Calculated properties

| formula | space group | system | functional | result | lab value |
|---|---|---|---|---|---|
| trigonal C2 Rh1 Sr2 | P-3m1 | - | DFT (r2SCAN) | net magnetic moment μ 0.03 μB per atom | - |
| tetragonal Au1 In1 Te2 | I-42m | - | hybrid DFT (HSE06) | computed band-gap energy 1.82 eV | - |
| Na3Lu3Te2O12 | P1 | - | hybrid DFT (HSE06) | enthalpy of formation -2.27 eV/atom | - |
| cubic Lu2 Ni1 Sn1 | Fm-3m | - | DFT (r2SCAN) | net magnetic moment μ 0.00 μB per atom | - |
| rhombohedral sodium yttrium carbonate | R-3 | - | DFT (r2SCAN) | calculated density 3.20 g/cm3; atomization energy per atom 6.03 eV/atom | - |
| triclinic Co1 Cs1 O8 S2 | P-1 | - | r²SCAN+U | computed band-gap energy 1.44 eV | - |
| orthorhombic F7 Sc2 Tl1 | Cmmm | - | r²SCAN+rVV10 | enthalpy of formation -3.85 eV/atom | - |
| tetragonal Bi2 I1 La1 O4 | P4/mmm | - | DFT-PBE | energy above the convex hull of competing phases -60 meV/atom | - |
| tetragonal B1 O4 V1 | I41/amd | - | DFT (r2SCAN) | enthalpy of formation -2.34 eV/atom | - |
| rhombohedral Ga4 Se4 Sn1 Te1 | R3m | - | r²SCAN+rVV10 | average volume per atom 27.1 Å3/atom | - |
| orthorhombic Al2 Hg1 O4 | Pnnm | - | DD-r²SCANH with spin-orbit coupling | difference between the lowest direct and fundamental band gaps (E_dir − Eg) in DD-r2SCANH 0.00 eV | - |
| tetragonal Au1 Eu1 Pd2 Sb1 | P4/nmm | - | DFT (r2SCAN) | net magnetic moment μ 1.39 μB per atom | - |
| monoclinic Cu2 F4 Li1 | C2/m | - | DFT (r2SCAN) | calculated density 4.46 g/cm3; energy above the convex hull of competing phases 88 meV/atom; atomization energy per atom 3.84 eV/atom; N(EF) 0.25 per eV per atom | - |
| BaSb | C2/m | - | DFT (r2SCAN) | enthalpy of formation -1.18 eV/atom | - |
| tetragonal Ba1 P2 Pd2 | I4/mmm | - | DFT (r2SCAN) | average volume per atom 19.0 Å3/atom | - |
| monoclinic Ba1 I9 | Cm | - | DFT-PBE | computed direct band gap 1.37 eV | - |
| tetragonal B2 Cs1 F7 | P-421m | - | DFT-PBE | enthalpy of formation -2.95 eV/atom | - |
| Li3SiBO5 | P1 | - | hybrid DFT (HSE06) | computed direct band gap 7.76 eV | - |
| Rb2CuMnCl6 | I4/mmm | - | r²SCAN+U+rVV10 | calculated density 3.45 g/cm3; energy above the convex hull of competing phases 3 meV/atom; N(EF) 0.03 per eV per atom | - |
| monoclinic F5 Fe1 Li1 | C2/c | - | r²SCAN+U | enthalpy of formation -2.45 eV/atom | - |
| tetragonal Pd4 Se1 | P-421c | - | DFT (r2SCAN) | calculated density 10.60 g/cm3; energy above the convex hull of competing phases -8 meV/atom; atomization energy per atom 3.96 eV/atom; N(EF) 0.45 per eV per atom | density 10.74 g/cm³ (pycnometry) |
| monoclinic Al1 Cl3 I1 K1 | P21/c | - | DFT (r2SCAN) | enthalpy of formation -1.80 eV/atom | - |
| orthorhombic B4 Co3 Mn1 | Pmm2 | - | DFT (r2SCAN) | largest atomic magnetic moment 2.26 Bohr magnetons; magnetization 0.00 T; spin polarization ratio at the Fermi energy (absolute value) 0.0 %; energy of the lowest non-ferromagnetic order relative to the ferromagnetic state -2.7 meV per magnetic atom | Co0.75Mn0.25B (alloy, Pnma): saturation moment per atom 0.2646 μB (VSM) |
| orthorhombic As1 Lu1 Mn1 Se1 | Pmmn | - | DFT (r2SCAN) | largest atomic magnetic moment 3.84 Bohr magnetons; magnetization 0.00 T; energy of the lowest non-ferromagnetic order relative to the ferromagnetic state -495 meV per magnetic atom | - |
| tetragonal Ac2 Ba1 O7 Sc2 | I4/mmm | - | DFT-PBE | calculated density 7.16 g/cm3; atomization energy per atom 6.62 eV/atom | - |
| cubic Ag3 S4 V1 | P-43m | - | DFT-PBEsol | calculated density 4.14 g/cm3 | - |
| tetragonal Na2 Si1 Te4 Zn1 | I-42m | - | HSEsol | computed band-gap energy 1.12 eV | - |
| hexagonal Co3 In2 Sn1 | P6/mmm | - | DFT (r2SCAN) | largest atomic magnetic moment 1.62 Bohr magnetons; magnetization 0.00 T; spin polarization ratio at the Fermi energy (absolute value) 0.0 %; energy of the lowest non-ferromagnetic order relative to the ferromagnetic state -10 meV per magnetic atom | - |
| triclinic Bi2 Br9 K3 | P1 | - | r²SCAN+rVV10 | average volume per atom 35.1 Å3/atom | - |
| rhombohedral Ca1 F6 Mn1 | R-3 | - | DFT (r2SCAN) | net magnetic moment μ 0.38 μB per atom | - |
| rock-salt holmium monotelluride | - | - | DFT (r2SCAN) | enthalpy of formation -1.47 eV/atom | - |
| hexagonal Ag3 Cu2 La1 | P6/mmm | element: H | DFT (r2SCAN) | avg. E_bind of interstitial H 0.16 eV/atom; ΔV/V0 on H insertion 2.2 %; hydrogen uptake in atoms per formula unit 1; ΔE vs. competing phases (H-filled host) 131 meV/atom; unsigned volume change on hydrogen uptake, per atom taken up 2.5 Å³ | - |